Compound; Space group; Theory; Remark; Average volume per atom [A^3/atom]; observed
Tl4PbTe3; I4/mcm; r2SCAN+rVV10; -; 32.3; volume = 31.96 Å³/atom (diffraction)
Cs2MgSn3Se8; P212121; BLYP; it relaxed far from the starting structure; 43.1; volume = 33.29 Å³/atom (293 K, diffraction)
cubic dysprosia; -; MS2; -; 14.7; volume = 15.01 Å³/atom (diffraction)
NaInTe2; I4/mcm; r2SCAN0; -; 31.5; volume = 31.53 Å³/atom (diffraction)
B2 LaMg; Pm-3m; r2SCAN+D3; -; 30.8; volume = 31.17 Å³/atom (diffraction)
niobium tin carbide MAX phase; -; optB88-vdW; -; 16.1; -
haydeeite (Cu3Mg(OH)6Cl2); -; PBE+D3; -; 10.7; volume = 10.88 Å³/atom (293 K, diffraction)
neodymium(III) telluride; Pnma; optB86b-vdW; -; 32.2; volume = 31.72 Å³/atom (153 K, diffraction)
B2 TiCo; -; MACE-MPA-0 (a learned potential that was trained on PBE), at its own relaxed structure and not DFT's; -; 13.3; -
barringerite (diiron phosphide); -; B3LYP; -; 12.9; volume = 10.77 Å³/atom (diffraction)
cadmium chloride; R-3m; HSE06+D3; -; 24.4; volume = 24.94 Å³/atom (diffraction)
hcp Co; P63/mmc; HSE06+D3; -; 11.3; volume = 11.08 Å³/atom (diffraction)
bcc iron; Im-3m; BEEF-vdW; -; 11.7; volume = 11.84 Å³/atom (diffraction)
Sc3CrO6; R-3; revTPSS; -; 11.4; -
chalcopyrite copper indium sulfide; I-42d; vdW-DF2; -; 23.9; volume = 21.04 Å³/atom (diffraction)
gahnite (zinc aluminate); -; BLYP; -; 9.9; volume = 9.44 Å³/atom (diffraction)
CASN; Cc; AM05; -; 11.7; -
CsCl-type thallium(I) iodide; -; PBE+D3; -; 36.8; volume = 36.99 Å³/atom (diffraction)
tetragonal Nb5Ge3; -; B3LYP; -; 17.1; -
Ni; Fm-3m; optB86b-vdW; -; 10.6; volume = 10.94 Å³/atom (293 K, diffraction)
CdI2-type manganese iodide; -; revTPSS; it relaxed far from the starting structure; 42.4; -
epsilon-FeSi; P213; RPBE; -; 11.2; -
full-Heusler LiPd2Ge; -; B3LYP; -; 14.4; -
BaMn2As2; I4/mmm; SCAN; -; 23.0; -